Computed values

At the LDA level, K2Mg2SbBi (space group P4mm) shows an elastic stiffness constant C33 of 41.67 GPa, an elastic stiffness constant C44 of 11.36 GPa, a Voigt-Reuss-Hill Poisson ratio ν_VRH of 0.253, an aggregate compressional wave velocity VP of 3.413 km s⁻¹, a shear sound speed (polycrystalline) of 1.962 km s⁻¹ and a ΘD (elastic) of 207.2 K.

According to r²SCAN, Cs2ScCl5 (space group P4/mmm) has an elastic stiffness constant C33 of 53.13 GPa, an elastic stiffness constant C44 of 7.59 GPa, a Voigt-Reuss-Hill Poisson ratio ν_VRH of 0.244, an aggregate compressional wave velocity VP of 2.863 km s⁻¹, a shear sound speed (polycrystalline) of 1.665 km s⁻¹ and a ΘD (elastic) of 167.4 K.

According to GGA-PBEsol, AlCd3Pt4 (space group I4/mmm) has an elastic stiffness constant C33 of 242.3 GPa, an elastic stiffness constant C44 of 71.13 GPa, a Voigt-Reuss-Hill Poisson ratio ν_VRH of 0.342, an aggregate compressional wave velocity VP of 4.189 km s⁻¹, a shear sound speed (polycrystalline) of 2.051 km s⁻¹ and a ΘD (elastic) of 271.8 K.

According to r²SCAN, In4CuNi2 (space group R-3m) has an elastic stiffness constant C33 of 107.8 GPa, an elastic stiffness constant C44 of 32.79 GPa, a Voigt-Reuss-Hill Poisson ratio ν_VRH of 0.373, an aggregate compressional wave velocity VP of 3.840 km s⁻¹, a shear sound speed (polycrystalline) of 1.726 km s⁻¹ and a ΘD (elastic) of 218.2 K.

At the r²SCAN level, Al6Cu2AgCo (space group P3m1) shows an elastic stiffness constant C33 of 284.1 GPa, an elastic stiffness constant C44 of 76.85 GPa, a Voigt-Reuss-Hill Poisson ratio ν_VRH of 0.229, an aggregate compressional wave velocity VP of 6.719 km s⁻¹, a shear sound speed (polycrystalline) of 3.982 km s⁻¹ and a ΘD (elastic) of 534.0 K.

At the GGA-PBEsol level, Y2Sb (space group P4/nmm) shows an elastic stiffness constant C33 of 156.2 GPa, an elastic stiffness constant C44 of 34.74 GPa, a Voigt-Reuss-Hill Poisson ratio ν_VRH of 0.256, an aggregate compressional wave velocity VP of 4.425 km s⁻¹, a shear sound speed (polycrystalline) of 2.533 km s⁻¹ and a ΘD (elastic) of 278.6 K.

According to HSE06+D3, CO2 (space group P42/mnm) (at 4 GPa) has an elastic stiffness constant C33 of 39.20 GPa, an elastic stiffness constant C44 of 16.73 GPa and a Voigt-Reuss-Hill Poisson ratio ν_VRH of 0.360. In experiments on CO2 (Pa-3) at ambient pressure, the Poisson's ratio is 0.26 (80 K).

At the r2SCAN+D3(BJ) level, SnZnTe2 (space group P3m1) shows an elastic stiffness constant C33 of 27.17 GPa, an elastic stiffness constant C44 of 7.83 GPa and a Voigt-Reuss-Hill Poisson ratio ν_VRH of 0.276.